According to HSE06@PBE, BrCl₃Li₄ (space group Cmmm) (uniaxially strained by -3% along [100], zero transverse strain) has a computed band gap of 6.80 eV.
Experimentally, HfO4Ti (orthorhombic, Pbcn) has an optical gap of 3.42 eV (film, as deposited, indirect allowed transition, XPS Hf:Ti 0.48:0.52, optical absorption). At the DFT-PBE level, HfO₄Ti (space group Pmn2₁) (under +2.25% shear between [001] and [010]) shows a computed band gap of 3.39 eV.
At the PBE0 level, N₃Nb₂Ta (space group R32) (-1% biaxial strain parallel to (0001)) (remark: doubtful: the k-points may have missed a band edge, or a crossing of bands) shows a computed band gap of 0.65 eV.
Experiment gives unstrained BN (h-BN, P63/mmc) a band gap of 6.1 eV. According to GW (G0W0@PBE), w-BN (space group P6₃mc) (-2% biaxial strain parallel to (101̄0)) has a computed band gap of 6.77 eV.
At the WC level, AgAu2In (space group F-43m) (on the lattice of AgCu2In) shows a computed band gap of 0.00 eV.
At the DFT-PBE level, Li₂MgMn₃O₈ (space group R3̄m) (-0.8% biaxial strain parallel to (0001)) shows a computed band gap of 0.91 eV.
According to DFT-PBE, Cu₂Li (space group P3̄m1) has a computed band gap of 0.00 eV.
As measured, unstrained O2Si (quartz, P3121) has a band gap of 9.0 eV (approximate). According to PBE0@PBE, α-quartz O₂Si (space group P3₁21) (-1% axial strain in the [0001] direction) has a computed band gap of 8.46 eV.
As measured, Ba2O6ScTa (Fm-3m) has a band gap of 4.66 eV (powder, diffuse reflectance). According to SCAN, Ba₂O₆ScTa (space group P4/mmm) (P4/mmm ordering, 67% unlike pairs) has a computed band gap of 3.30 eV.
Experimentally, unstrained AlLi (NaTl type, Fd-3m) has a band gap of 0 eV (metallic, no gap). According to DFT (r2SCAN), NaTl-type AlLi (+2% biaxial (111) strain at constant perpendicular cell length) has a computed band gap of 0.00 eV.
According to DFT-PBEsol, GeNi₂Si (space group P2₁/m) (+1% biaxial strain parallel to (001)) has a computed band gap of 0.00 eV.
At the DFT-PBE level, Co₄HfSi₄Zr (space group C2/m) (+0.75% biaxial strain parallel to (100)) shows a computed band gap of 0.00 eV.
According to HSE06@PBE, GeO₈Si₂Zr (space group Pm) has a computed band gap of 3.55 eV.
At the DFT-PBE level, AgCo (space group R3̄m) (under 3 GPa) shows a computed band gap of 0.00 eV.
At the GW (G0W0@PBE) level, tetragonal O₃PbTi shows a computed band gap of 3.48 eV.
Measurements on BiInS3 (Pnma) find a band gap of 1.3 eV (film, 500 nm, optical absorption). At the PBE0@PBE level, BiInS₃ (space group R3c) shows a computed band gap of 2.41 eV.
At the DFT (r2SCAN) level, Re₃Se₅Te₃W (space group P3m1) shows a computed band gap of 0.00 eV.
In experiments on unstrained AlSb (zincblende, F-43m), the band gap is 1.6 eV (0 K). At the mBJ level, cubic AlSb (+3% biaxial strain parallel to (110)) shows a computed band gap of 1.27 eV.
At the r²SCAN+rVV10 level, TaNbO5 (space group Pmn21) shows a computed band gap of 2.59 eV.
As measured, GaAl2N3 (alloy, P63mc) has a band gap of 4.87 eV (film, optical transmittance and reflectance). At the rSCAN level, GaAl2N3 (space group P3m1) shows a computed band gap of 3.68 eV.
According to B3LYP, AlBi₂GaO₆ (space group R3) has a computed band gap of 4.64 eV.
At the DFT-PBE level, CNVW (space group P2/m) shows a computed band gap of 0.00 eV.
At the DFT (r2SCAN) level, CSi₃ (space group R3m) (-3% axial strain in the [0001] direction) shows a computed band gap of 0.00 eV.
At the HSEsol level, calcite-type BGaO₃ (space group R3̄c) shows a computed band gap of 5.65 eV.